First-principles data

Co2NiSi6 (Immm)
functional: LAK
calculated band gap: 0.00 eV

ordered ZnS0.5Se0.5 (R3m)
functional: DFT (PBE)
calculated band gap: 1.35 eV

ordered In0.5Sc0.5N (P3m1), in the unit cell of InAlN2
functional: HSEsol
calculated band gap: 2.92 eV

ScAlNb2O8 (C222)
functional: hybrid DFT (HSE06)
calculated band gap: 3.20 eV

Al2As4BiGa3 (R3m)
functional: hybrid DFT (HSE06)
remark: doubtful: the step to a band edge, which was taken from another method's bands, may not hold here
calculated band gap: 0.00 eV

LiHgB12 (P6/mmm), on the lattice of LiHgC12
functional: DFT (r2SCAN)
remark: doubtful: it relaxed to a cell whose proportions differ from the given one's by over 8%
calculated band gap: 0.00 eV

ordered Ge0.25Si0.75O2 (P321), ordered, space group P321, 12% unlike pairs
functional: DFT (PBE)
calculated band gap: 3.71 eV

Sc3C2F (P-3m1), P-3m1 order with 33% unlike pairs
functional: DFT (r2SCAN)
calculated band gap: 0.72 eV

ordered W0.5Mo0.5Se2 (P-6m2), (0001) plane strained biaxially by +1.2%
functional: GW (G₀W₀@PBE)
calculated band gap: 1.18 eV
lab value: W0.5Mo0.5Se2 (monolayer, P63/mmc): optical gap = 1.63 eV (monolayer, 12 K, photoluminescence)

beta-moly disilicide (P6222), +2.4% [1-100] uniaxial strain
functional: PBE+D2
calculated band gap: 0.00 eV

C3Si5 (Cm), (001)-plane biaxial strain: -2.4%, cell clamped out of plane
functional: DFT (PBE)
calculated band gap: 0.00 eV

In2SSe2 (P-3m1), (0001) plane strained biaxially by +2%
functional: hybrid DFT (HSE06)
calculated band gap: 0.69 eV